First-principles data

Compound & Symmetry & Case & Functional & Remark & Result & experiment \\
\hline
CuPt-ordered In$_{0.5}$Ga$_{0.5}$As & R3m & - & GGA-PBE & - & volume 27 Å³/atom & - \\
NaCl-type ScSb & - & +2% strain applied along the [001] axis & SevenNet-0 (machine-learned potential) & - & energy relative to the unstrained cell 2.524 meV/atom; uniaxial stress, positive in tension 1.534 GPa & - \\
Li2TaNbO6 & R3 & +2.4% biaxial strain in the (0001) plane & LAK & doubtful & mean electron effective mass 1.91 m_e & - \\
SiSe$_{2}$ & I$\bar{4}$2d & - & PET-OMat-S (machine-learned potential) & - & bulk modulus 18 GPa & - \\
Ga2GeSiO7 & Cm & - & HSE03 & - & calculated smallest direct gap 4.757 eV & - \\
Sr$_{3}$ZrTi$_{2}$O$_{9}$ & P$\bar{3}$m1 & - & GGA-PBEsol & - & lattice constant a 5.614 Å; lattice constant c 6.898 Å; density 5.237 g/cm³; mean distance to the nearest neighbour 2.118 Å; shortest distance from Sr to its first shell of neighbours 2.761 Å; longest distance from Sr to its first shell of neighbours 2.888 Å & - \\
TiN & P6$_{3}$/mmc & - & GGA-PBEsol & - & volume 9 Å³/atom & TiN (Fm-3m): volume = 9.49 Å³/atom (diffraction) \\
SnSi$_{5}$C$_{6}$ & P3m1 & -1.2% biaxial strain parallel to (0001) & MACE-MPA-0 (machine-learned potential) & - & energy relative to the unstrained cell 5.241 meV/atom; mean in-plane stress, positive in tension -6.152 GPa & - \\